Crystal & Symmetry & Case & observed & Functional & Remark & Maximum zone-center phonon frequency (no LO-TO splitting) [1/cm] \\
\hline
K2Ba2BiSb & P-4m2 & -1.5% biaxial strain in the (100) plane & - & GGA-PBEsol & without LO-TO splitting & 129 \\
rhombohedral CdPb3S3Se & R3m & using the MgPb3S3Se cell parameters & - & r²SCAN & without LO-TO splitting & 250 \\
tetragonal Li2TlGaSe4 & I-4 & - & - & PET-OMAD-S+D3(BJ) (machine-learned potential) & without LO-TO splitting & 417 \\
RbGaH4 & F-43m & - & - & r²SCAN & without LO-TO splitting & 1868 \\
Sn5Si3 & Pm & - & - & r²SCAN & without LO-TO splitting & 346 \\
SrCa4O5 & C2/m & -0.8% biaxial strain in the (001) plane & - & r²SCAN & without LO-TO splitting & 480 \\
RbCdAs & P4/nmm & - & - & PET-MAD-S 1.6 (machine-learned potential) & without LO-TO splitting & 169 \\
monoclinic AgCNS & - & - & highest zone-centre phonon = 2150 cm⁻¹ (powder, Raman) & r²SCAN & doubtful: it relaxed to a cell whose proportions differ from the given one's by over 8%; without LO-TO splitting & 2183 \\
hexagonal In2O3 & P63/mmc & under an applied pressure of 6 GPa & In2O3 (Ia-3): highest zone-centre phonon = 636 cm⁻¹ (at 10 K, by Raman spectroscopy, on a single crystal) & BLYP & without LO-TO splitting & 574 \\
Ti3TaNb2W3Al3 & Imm2 & +1% biaxial strain in the (001) plane & - & r²SCAN & without LO-TO splitting & 342 \\
hexagonal Mo3Rh2Co & P-6m2 & - & - & MACE-MPA-0 (machine-learned potential) & without LO-TO splitting & 198 \\
TiPdIrAu & I-4m2 & on the lattice of TiPdNiAu & - & GGA-PBEsol & without LO-TO splitting & 258 \\